First-principles data

Pd2AuCuSn4 [P-3m1] / LDA / theoretical energy gap: 0.00 eV
ScZrBi, thin (001)-oriented layer, about 8 Å thick (on the ordered crystal's own axes), with Hf for the outermost Sc / HSE12s / theoretical energy gap: 0.00 eV
BaPbAl4O8 [Pm] / M05-2X / theoretical energy gap: 8.60 eV
Sr2HfTe4(010) slab [Pbam], 19.7 Å film / N12-SX / theoretical energy gap: 1.30 eV
Ti5Pt4Pd [P4/mmm] / HSE06 / theoretical energy gap: 0.00 eV
FeCoPt2 [I4/mmm] / PBEsol+SOC / theoretical energy gap: 0.00 eV
Ir4SbAs3S4 [R3] / PBE0 / theoretical energy gap: 2.97 eV
Zn3CdS4 [Pm] / r2SCAN / theoretical energy gap: 2.26 eV [experimental value: Cd0.25Zn0.75S (alloy, P63mc): band gap = 3.2 eV (film, optical absorption)]
MgHgZnTe3 [Cm], (010) surface, 6.7 Å film / r2SCAN+D4 / theoretical energy gap: 1.99 eV
K3Rb2AuO2Te [P-4m2] / PBEsol / theoretical energy gap: 1.35 eV
Sr2SiO4(100) slab [P21/m], 10.4 Å film / SCAN+rVV10 / theoretical energy gap: 3.82 eV
trirutile ZnTa2O6(100) slab, 7.1 Å film / GW (G₀W₀@r2SCAN) / theoretical energy gap: 5.90 eV [experimental value: bulk ZnTa2O6 (Pbcn): band gap = 4.36 eV]
Cd2HgSeTe2(010) slab [Cmc21], 7.8 Å film / PBEsol / theoretical energy gap: 1.13 eV
RbNaSe(100) slab [P4/nmm], 4.8 Å film / r2SCAN / theoretical energy gap: 1.92 eV
VNbO4 [P2/c], (001) surface, 5.0 Å film / HSE06 / theoretical energy gap: 2.26 eV
Mg2Nb2O7 [C2/m] / rev-vdW-DF2 / theoretical energy gap: 3.55 eV
MgZn2O3 [Cc], (010) surface, 14.5 Å film / HSE06 / theoretical energy gap: 3.32 eV [experimental value: MgZn2O3 (alloy, P63mc): band gap = 3.99 eV (film, optical transmission)]
SrV2O6 [C2/m] / HISS+SOC / theoretical energy gap: 4.66 eV
LiScSi2O6 clinopyroxene(001) slab [C2/c], 10.1 Å film / r2SCAN+D3(BJ) / theoretical energy gap: 3.20 eV
Er2Zr2O7 [C2/m] / TASK / theoretical energy gap: 2.46 eV
MnAgAl2 [P4/mmm] / PBEsol / theoretical energy gap: 0.00 eV
Ga4BiSb3 [P-43m] / LDA / theoretical energy gap: 0.00 eV
Cs2ThI6 [P-3m1] / OFR2 / theoretical energy gap: 3.20 eV
KLiTe [P4/nmm] / DD-PBE0 / theoretical energy gap: 3.88 eV
Ti3TaC2N2 [R-3m] / HSE06 / theoretical energy gap: 0.00 eV
NbV3Mo2Si4 [Amm2] / r2SCAN-L / theoretical energy gap: 0.00 eV
TiTaO4, thin (010)-oriented layer, about 11 Å thick (on the ordered crystal's own axes), with Se for the outermost O / HSE06 (remark: doubtful) / theoretical energy gap: 1.37 eV
Mg6Pt2Ag(10-10) slab [P-3m1], 8.0 Å film / HSE12 / theoretical energy gap: 0.00 eV
CaAu2Zn5 [Immm], (100) surface, 9.5 Å film / HSE06 / theoretical energy gap: 0.00 eV
La2H4BrCl [P2/m] / vdW-DF-cx / theoretical energy gap: 2.15 eV
InGaAs2, thin (110)-oriented layer, about 8 Å thick / HSE06 / theoretical energy gap: 1.66 eV
CeCoSb2 [P4/nmm], (100) surface, 6.5 Å film / PBEsol+SOC / theoretical energy gap: 0.00 eV